Task: estimate the GGA-PBE result for zirconium carbosulfide MAX phase (11-20) (t_film = 8.6 Å).
Answer: workfunction 3.2 eV

Experimentally, MoTe2 (1T' (monoclinic), P21/m) has a work function of 4.5 eV (film, UPS).
Q: What does GGA-PBE give for a free-standing 2D crystal of monoclinic molybdenum ditelluride (layer count 2)?
A: The workfunction is 4.4 eV.

Task: estimate the LDA result for CoMo2Ni (110) [Pmmm] (t_film = 4.3 Å).
Answer: workfunction 5.2 eV

Q: What does GGA-PBEsol give for AgBa2Sb (110) [Fm-3m] (t_film = 5.8 Å) (remark: doubtful)?
A: The workfunction is 2.6 eV.

Task: estimate the GGA-PBE result for KNi2S2 (101) [I4/mmm] (t_film = 11.0 Å).
Answer: workfunction 4.2 eV

Task: estimate the GGA-PBEsol result for the (100) surface of ZrTiSi2 [Pmn21] (7.4 Å film).
Answer: workfunction 3.8 eV

Measurements on WTe2 (Pmn21) find a work function of 4.9 eV ((001) face, laser ARPES).
Q: What does r2SCAN+rVV10 give for a free-standing 2D crystal of Td-tungsten ditelluride (thickness 1 layer)?
A: The workfunction is 4.5 eV.

Q: What does LDA give for SiSn (100) [Pmma] (8.6-Å-thick slab passivated with hydrogen) (remark: doubtful)?
A: The workfunction is 4.1 eV.